Calculated properties

Crystal & Symmetry & System & Theory & Remark & Result & observed \\
\hline
CdPb5S2Se4 & P1 & on the lattice of CdHg5S2Se4 & DFT (r2SCAN) & - & avg. NN distance r$_{NN}$ 2.726 Å; average distance from the Pb site to its 4 nearest neighbors 2.908 Å & - \\
Cu2CoCrO4 & C2/m & - & PET-OMat-S (machine-learned potential) & - & mean atomic volume 10.8 Å^3/atom & - \\
In$_4$NP$_2$As & R3m & external pressure of 2 GPa & hybrid DFT (HSE06) & - & mean atomic volume 23.0 Å^3/atom & - \\
MnCoPtAl & F-43m & - & hybrid DFT (HSE06) & - & C$_{44}$ 113.2 GPa; largest atomic spin magnetic moment 3.972 μ_B; Poisson's ratio (Hill) 0.276; polycrystalline longitudinal elastic wave velocity v$_l$ 5.026 km/s; transverse sound velocity v$_t$ of the polycrystalline aggregate 2.795 km/s; Debye temperature (elastic) 388.0 K & - \\
PtCa$_4$ & Pm$\bar{3}$m & - & LAK & - & E$_{form}$ -0.49 eV/atom & - \\
LaZrCo2Ge2 & P-3m1 & - & DFT (PBEsol) & - & E$_{form}$ -0.70 eV/atom & - \\
AlW$_3$Ti$_4$ & Pmmm & - & MACE-MPA-0 (machine-learned potential) & - & E$_{form}$ -0.09 eV/atom & - \\
Pt$_2$ScSi$_2$ & C2/m & - & MACE-MPA-0 (machine-learned potential) & - & lowest ω$_{opt}$(Γ) (< 0 if imaginary) 87.27 cm^-1 & - \\
Zn$_2$Cu$_4$Si$_2$Se$_5$S$_3$ & P1 & - & TM & doubtful: it includes the strain energy of another functional's geometry & E$_{form}$ -0.39 eV/atom & - \\
CdHgZnSe3 & Cm & - & PET-OMAD-S (machine-learned potential) & - & transverse sound velocity v$_t$ of the polycrystalline aggregate 1.654 km/s; Debye temperature (elastic) 186.1 K & - \\
AlNiCuHf & P6$_3$mc & - & DFT (PBEsol) & - & bulk resistivity at room temperature 33.2 uOhm cm & - \\
Ga$_2$In & C2/m & - & MACE-MPA-0 (machine-learned potential) & - & mean atomic volume 21.8 Å^3/atom & - \\
Zn$_3$BeS$_2$Se$_2$ & Amm2 & - & GLLB-SC & - & hole eff. mass (directional harmonic avg.) 0.407 m0 & - \\
IrMn$_2$Ge & P4/mmm & - & HSE03 & - & mean atomic volume 14.6 Å^3/atom & - \\
Al$_2$GaScN$_4$ & Cmmm & - & PET-OMAD-S (machine-learned potential) & - & lowest ω$_{opt}$(Γ) (< 0 if imaginary) 187.6 cm^-1 & - \\
Sn$_2$BaO$_3$ & Imma & - & DFT (PBEsol) & - & E$_{form}$ -1.85 eV/atom & - \\
Ti$_3$Zr$_2$HfN$_6$ & C2/m & - & r2SCAN+rVV10 & - & E$_{form}$ -1.98 eV/atom & - \\
GaNbO4 & C2/m & +1.5% biaxial strain in the (001) plane & r2SCAN+D3(BJ)-ATM & - & theoretical energy gap 4.01 eV & - \\
IrGe & Pnma & - & optB88-vdW & - & mean atomic volume 16.4 Å^3/atom & volume = 15.37 Å³/atom (diffraction) \\
K2PbSnBi2 & P3m1 & - & optB86b-vdW & - & mean atomic volume 38.9 Å^3/atom & - \\
Al$_2$InYN$_4$ & I$\bar{4}$ & - & TPSS & doubtful & hole eff. mass (directional harmonic avg.) 1.365 m0 & - \\
WSrBa$_2$O$_6$ & I4/m & - & DFT (r2SCAN) & - & ρ$_{calc}$ 6.713 g/cm3; avg. NN distance r$_{NN}$ 2.148 Å; lattice parameter a 6.036 Å; unit cell dimension c 8.720 Å; average distance from the Sr site to its 6 nearest neighbors 2.431 Å & - \\
hcp Hf & P63/mmc & - & DFT (r2SCAN) & without LO-TO splitting & highest-frequency Γ mode without LO–TO splitting 94 cm^-1 & - \\
Pb$_2$ZnSe$_3$ & P$\bar{3}$m1 & - & hybrid DFT (HSE06) & - & theoretical minimum direct band gap 0.698 eV; C$_{11}$ 66.11 GPa; C$_{12}$ 62.11 GPa; C$_{13}$ 44.05 GPa; C$_{33}$ 91.84 GPa; C$_{44}$ 20.00 GPa & - \\
SnZr$_6$Al & P$\bar{6}$m2 & - & DFT (r2SCAN) & - & mean atomic volume 21.7 Å^3/atom & - \\
HfCoZn & Cmcm & - & SevenNet-l3i5 (machine-learned potential) & - & mean atomic volume 15.1 Å^3/atom & - \\
InY$_2$C & R$\bar{3}$m & - & AM05 & doubtful: it includes the strain energy of another functional's geometry & E$_{form}$ -0.41 eV/atom & - \\
Ag2HgSnS4 & I-42m & +1% uniaxial strain along [001], other dimensions held & MACE-MPA-0 (machine-learned potential) & - & lowest ω$_{opt}$(Γ) (< 0 if imaginary) 32.12 cm^-1 & - \\
CrWZr$_4$ & P4/mmm & - & DFT (PBEsol) & - & C$_{13}$ 87.12 GPa; C$_{33}$ 158.8 GPa; C$_{44}$ 17.97 GPa; largest atomic spin magnetic moment 1.159 μ_B; Poisson's ratio (Hill) 0.392; polycrystalline longitudinal elastic wave velocity v$_l$ 4.199 km/s & - \\
Al$_3$W$_3$Nb$_2$TaTi$_3$ & Cmm2 & - & DFT (r2SCAN) & - & DOS near E$_F$ (about ±0.4 eV) 0.531 states/eV per atom; highest Γ-point phonon frequency of the simulation cell 334.2 cm^-1; ΔH$_{mix}$ relative to TiNbWAl (P4mm) and TiTaWAl (P4mm) 0.363 meV per atom & - \\
Cu$_8$Ru$_3$Ni & P$\bar{3}$m1 & - & PET-OMat-S (machine-learned potential) & - & G$_{Hill}$ 66.88 GPa; Hill-averaged Young's modulus 177.6 GPa; C$_{11}$ 296.4 GPa; C$_{12}$ 136.5 GPa; C$_{13}$ 97.45 GPa; C$_{33}$ 292.2 GPa & - \\
AgMgSrSi$_2$ & I$\bar{4}$m2 & - & DFT (PBEsol) & - & DOS near E$_F$ (about ±0.2 eV) 0.220 states/eV per atom; G$_{Hill}$ 48.39 GPa; Hill-averaged Young's modulus 117.2 GPa; C$_{11}$ 121.8 GPa; C$_{12}$ 32.43 GPa; C$_{13}$ 41.28 GPa & - \\